Q: What does hybrid DFT (HSE06) give for Cu2GaS3 (space group #9)?
A: The net magnetic moment μ is 0.14 μB/atom.

Q: What does RPBE give for the (201) surface plane of molybdenum iron boride (Mo2FeB2) (space group #127)?
A: The Ead of H using RPBE is -0.67 eV, the OH adsorption energy (RPBE) is -0.66 eV and the H adsorption energy minus OH adsorption energy (RPBE) is -0.01 eV.

Q: What does DFT (r2SCAN) give for the (001) surface plane of PbCeN (space group #129)?
A: The E_vac − EF is 3.81 eV.

Task: estimate the DFT (r2SCAN) result for the (001) surface plane of Lu7Y8RuO16(O2)8 (space group #8) (remark: may be polar).
Answer: surface energy per unit area 0.95 J m⁻²

Q: What does DFT (r2SCAN) give for the (041) surface plane of Sc2Cu2Si3 (space group #63)?
A: The surface energy per unit area is 1.55 J m⁻².

Q: What does DD-r2SCANH with spin-orbit coupling give for fergusonite YNbO4 (space group C2/c)?
A: The calculated band gap Eg is 6.11 eV.
In experiments on YNbO4 (C2/c), the band gap is 4.56 eV (monoclinic fergusonite, powder, 300 K, diffuse reflectance).

Q: What does DFT (r2SCAN) give for TbAuGa2 (space group #63)?
A: The mean atomic volume is 19.1 Å³/atom.

Task: estimate the DFT (r2SCAN) result for the (201) surface plane of Hf4C3O (space group #65).
Answer: H adsorption energy (r2SCAN) -0.22 eV